Calculated properties

Formula & Space group & System & Functional & Result & lab value \\
\hline
BaSnSb$_2$O$_8$ & P$\bar{3}$m1, No. 164 & - & HISS+SOC & theoretical smallest direct gap 4.134 eV & - \\
Rb$_2$CaMgSb$_2$ & P$\bar{4}$m2, No. 115 & - & revTPSS & cell volume per atom 37.6 Å^3/atom & - \\
Mg$_2$Cd$_4$S$_3$Se$_3$ & P3m1, No. 156 & biaxially strained by +2% in the (0001) plane & r2SCAN & lowest zone-center optical phonon frequency (negative if imaginary) 25.77 1/cm; orientationally averaged electronic relative permittivity ε$_r$,∞ 5.198; long-wavelength index of refraction (isotropic average) 2.280 & - \\
AgInSe$_2$ & R$\bar{3}$m, No. 166 & biaxially strained by -1.5% in the (11$\bar{2}$0) plane & r2SCAN & cell volume per atom 22.2 Å^3/atom & unstrained AgInSe2 (I-42d): volume 27.27 Å³/atom (diffraction) \\